Computed values

At the PBE+D3(BJ) level, monoclinic ordered P$_2$S$_{1.5}$Se$_{1.5}$ (Cm) (under biaxial strain of +2.4% in the (001) plane) shows a volume of 20.5 Å^3/atom.
According to vdW-DF-C09, SnSe (Cmcm) (-1% uniaxial strain along [100]) has a volume of 26.4 Å^3/atom. As measured, unstrained SnSe (Fm-3m) has a volume of 27.27 Å³/atom (diffraction).
According to WC, TiNbVN3 (P-6m2) (P-6m2 order with 0% unlike pairs) has a calculated E$_g$ of 0.00 eV.
At the PBEsol+D3(BJ) level, triclinic SiPCl (P1) (-1.6% axial strain in the [001] direction) shows a hole eff. mass (directional harmonic avg.) of 0.366 mₑ.
At the HSE level, cubic GeTiO$_3$ shows a calculated lowest direct bandgap of 3.178 eV.
According to LDA, tetragonal B$_4$SbAs$_2$P (P-42m) has a volume of 13.7 Å^3/atom.
According to GGA-PBEsol, monoclinic Co$_2$NbTiSi$_2$ (P2$_1$/m) has a mean density of states in a window of roughly ±0.4 eV centred on E$_F$ of 0.680 states/eV per atom.
At the PBE0@PBE level, tetragonal PbSi$_2$C$_3$ (I-4m2) shows a calculated lowest direct bandgap of 2.590 eV.
According to HSEsol, monoclinic InCuCl$_4$ (P2/m) has a calculated E$_g$ of 2.04 eV.
At the LDA level, ZrTiSi2 (Pmc21) (-1% uniaxial strain along [100]) shows a lattice parameter a of 3.641 Å, a b-axis length of 5.119 Å, a lattice parameter c of 6.729 Å, a ρ$_{calc}$ of 5.170 g/cm3, an avg. NN distance r$_{NN}$ of 2.508 Å and a shortest Zr–neighbor distance in the first coordination shell of 2.613 Å.
According to PBE+D3(BJ), NaSbBr2Cl2 (Pm) has a volume of 29.6 Å^3/atom.
At the GGA-PBEsol level, hexagonal BiAgO$_2$ (P6$_3$/mmc) (remark: without LO-TO splitting) shows a highest-frequency Γ mode without LO–TO splitting of 602 1/cm.
According to r²SCAN, hexagonal Nb$_5$VN$_6$ (P-6m2) has a mean density of states in a window of roughly ±0.4 eV centred on E$_F$ of 0.239 states/eV per atom.
At the GGA-PBE level, trigonal GeTaCSn (P3m1) shows a ρ$_{calc}$ of 8.552 g/cm3, an avg. NN distance r$_{NN}$ of 2.232 Å, a lattice parameter a of 3.357 Å, a lattice parameter c of 7.644 Å and a mean first-shell distance at the Ta site of 2.035 Å.
At the GGA-PBE level, trigonal NbTiC (P3m1) (under biaxial strain of -1.5% in the (0001) plane) shows a volume of 13.3 Å^3/atom.
According to GGA-PBE, monoclinic ordered Zr$_{0.25}$Ti$_{0.75}$Si (Pm) (under biaxial strain of +1.2% in the (100) plane) has a mean density of states in a window of roughly ±0.2 eV centred on E$_F$ of 0.315 states/eV per atom, a strain energy per atom of 4.131 meV/atom and a mean in-plane stress (negative in compression) of 3.464 GPa.
At the PET-OMAD-S (machine-learned potential) level, In2AlAs3 (P-3m1) shows a volume of 21.1 Å^3/atom.
According to MACE-MPA-0 (machine-learned potential), orthorhombic Cu$_2$InKO$_4$ (Amm2) has a formation energy of -0.96 eV/atom.
At the PET-OMat-S (machine-learned potential) level, ScFe6Ge6 (P6/mmm) (+1.5% shear strain between [1-100] and [11-20]) shows a strain energy per atom of 0.646 meV/atom and a τ of 1.026 GPa.
At the PBE+D3(BJ) level, Bi5Sb3Se12 (Pm) (+3.6% shear strain between [100] and [010]) (remark: doubtful: the k-points may have missed a band edge, or a crossing of bands) shows an electron band mass of 0.60 mₑ.
At the PBE0 level, Hg4S2SeTe (P3m1) (P3m1 order with 30% unlike pairs) (remark: doubtful: it includes the strain energy of another functional's geometry) shows an E − E(P3m1 order, 40% unlike pairs) of -0.285 meV/atom.
At the GFN1-xTB (tight binding) level, alpha-Sn (Fd-3m) (-0.75% biaxial strain in the (001) plane) shows a strain energy per atom of 0.716 meV/atom and a mean in-plane stress (negative in compression) of -0.441 GPa.
At the GGA-PBEsol level, hexagonal AlBaAsO$_3$F$_2$ (P-62c) shows a formation energy of -2.53 eV/atom.
According to TPSS, orthorhombic SnHfPb$_2$O$_6$ (Pmm2) has an electron band mass of 0.33 mₑ.
According to HSE, TiSi3O8 (Pmm2) has a calculated lowest direct bandgap of 3.490 eV.
At the PET-OMat-S (machine-learned potential) level, body-centered cubic gold shows an E − E$_{fcc}$ of -6.05 meV/atom.
According to PET-OMAD-S (machine-learned potential), a 2D slab of BiAsSe$_2$Te (ε$_{biax}$ = +2% in plane) has a strain energy per atom of 4.704 meV/atom and an average in-plane stress (tensile positive) of 1.298 N/m.
According to GGA-PBEsol, EuGaO3 (C2/m) (+1.6% uniaxial strain along [100]) has a volume of 13.8 Å^3/atom.
According to PBE+D3, CdZn3O4 (Cm) (+2% biaxial strain in the (100) plane, other dimensions held) has a calculated lowest direct bandgap of 0.347 eV. Experiment gives CdZn3O4 (alloy, P63mc) a band gap of 2.46 eV (film, near-band-edge luminescence).
At the GGA-PBEsol level, WSTe (R3m) (+2.25% shear strain between [0001] and [1-100]) shows a calculated E$_g$ of 0.44 eV.
At the SCAN level, monoclinic Ti$_2$Zr$_2$Ge$_3$Si$_5$ (C2) (remark: doubtful: it includes the strain energy of another functional's geometry) shows a formation energy of -0.49 eV/atom.
At the revPBE+SOC level, palladium (Pd) (under biaxial strain of -1% in the (001) plane) shows a mean density of states in a window of roughly ±0.2 eV centred on E$_F$ of 2.023 states/eV per atom and an average Fermi velocity of 2.919 10⁵ m/s.